arsenic trihydride (AsH3) [Ama2, #40] | rev-vdW-DF2 (remark: doubtful) | cell length a: 6.263 Å | unit-cell parameter b: 6.147 Å | unit cell dimension c: 6.458 Å
spinel ZnGa2O4 [Fd-3m] | HSE06 | cell length a: 8.352 Å | density ρ: 6.130 g/cc | average nearest-neighbor distance: 1.985 Å [experiment: a = 8.338 Å (Rietveld refinement of powder diffraction), density = 6.15 g/cm³]
CZTS (Cu2ZnSnS4) [P-42m, #111] | r²SCAN | cell length a: 5.404 Å | unit cell dimension c: 5.423 Å | density ρ: 4.608 g/cc | average nearest-neighbor distance: 2.320 Å [experiment: Cu2ZnSnS4 (kesterite, I-4): density = 4.56 g/cm³]
Mn3Si [Pm-3n], at 6 GPa | PBEsol | cell length a: 4.364 Å | density ρ: 7.710 g/cc | average nearest-neighbor distance: 2.246 Å | d_min(Mn–first shell): 2.182 Å | distance from Mn to its farthest first-shell neighbor: 2.672 Å | ΔV/V: -2.098 % [experiment: Mn3Si (low temperature form, Fm-3m) at ambient pressure: density = 6.71 g/cm³ (pycnometry)]
CsAlAsH [P3m1, #156] | HSE06 | cell length a: 4.145 Å | unit cell dimension c: 6.680 Å | density ρ: 3.940 g/cc | average nearest-neighbor distance: 2.152 Å | d_min(As–first shell): 2.506 Å | distance from As to its farthest first-shell neighbor: 2.506 Å
silane (SiH4) [I-43m, #217] | HSE06+D3 (remark: doubtful: two programs disagree under rev-vdW-DF2) | cell length a: 5.211 Å
SnSi3O6 [R3], R3 order with 46% unlike pairs | r²SCAN+rVV10 | cell length a: 4.832 Å | unit cell dimension c: 18.88 Å | density ρ: 3.901 g/cc | average nearest-neighbor distance: 1.840 Å
InGaAl4N2P4 [Cm, #8] | HSE06 | cell length a: 6.339 Å | unit-cell parameter b: 11.00 Å | unit cell dimension c: 6.334 Å | density ρ: 3.523 g/cc | average nearest-neighbor distance: 2.080 Å | lattice parameter β (conventional cell): 108.5 degrees
CsCl-type IrAl, P = 8 GPa | r²SCAN | cell length a: 2.965 Å | density ρ: 13.97 g/cc | average nearest-neighbor distance: 2.567 Å | d_min(Ir–first shell): 2.567 Å | distance from Ir to its farthest first-shell neighbor: 2.567 Å | ΔV/V: -2.912 % [experiment: IrAl (B2, Pm-3m) at ambient pressure: a = 2.987 Å (Ir-rich, nominal 49 at.% Al, powder metallurgy alloy, XRD); IrAl (Pm-3m) at ambient pressure: density = 13.709 g/cm³ (X-ray)]
Cr3NiP4 [Pm] | PBEsol | cell length a: 5.269 Å | unit-cell parameter b: 3.035 Å | unit cell dimension c: 5.893 Å | density ρ: 5.966 g/cc | average nearest-neighbor distance: 2.275 Å
Rb2GeClBr5 [I4mm, #107], (001)-plane biaxial strain: +0.8% | HSE06 | cell length a: 7.586 Å | unit cell dimension c: 10.49 Å | density ρ: 3.733 g/cc | average nearest-neighbor distance: 2.724 Å | d_min(Ge–first shell): 2.294 Å | distance from Ge to its farthest first-shell neighbor: 2.487 Å
TaCoNi2 [Amm2, #38], (001)-plane biaxial strain: -1.5% | r²SCAN | cell length a: 4.087 Å | unit-cell parameter b: 5.108 Å | unit cell dimension c: 8.925 Å | density ρ: 12.74 g/cc | average nearest-neighbor distance: 2.471 Å | d_min(Ni–first shell): 2.434 Å
TiNiGe [P-62m], at 20 GPa | r²SCAN | cell length a: 6.013 Å | unit cell dimension c: 3.587 Å | density ρ: 7.949 g/cc | average nearest-neighbor distance: 2.385 Å | d_min(Ni–first shell): 2.305 Å | distance from Ni to its farthest first-shell neighbor: 2.851 Å [experiment: TiNiGe (NiTiSi type, Pnma) at ambient pressure: density = 7.11 g/cm³ (293 K, X-ray density, X-ray diffraction)]
TiHf2NbO8 [Cm, #8], +1.2% [001] uniaxial strain | r²SCAN | cell length a: 10.81 Å | unit-cell parameter b: 3.929 Å | unit cell dimension c: 7.971 Å | density ρ: 6.592 g/cc | average nearest-neighbor distance: 2.013 Å | d_min(Nb–first shell): 2.004 Å
1T-niobium disulfide, P = 1.5 GPa | r²SCAN+D3(BJ) | cell length a: 3.350 Å | unit cell dimension c: 5.758 Å | density ρ: 4.658 g/cc | average nearest-neighbor distance: 2.466 Å | d_min(S–first shell): 2.466 Å | distance from S to its farthest first-shell neighbor: 2.466 Å [experiment: NbS2 (P-3m1): a = 3.42, c = 5.938 Å (film, 293 K, synchrotron powder XRD); NbS2 (phase not stated) at ambient pressure: density = 4.4 g/cm³]
Ag10Te4SeS [C2, #5], P = 4.5 GPa | r²SCAN | cell length a: 4.483 Å | unit-cell parameter b: 13.20 Å | unit cell dimension c: 12.64 Å | density ρ: 7.559 g/cc | average nearest-neighbor distance: 2.592 Å | d_min(Te–first shell): 2.699 Å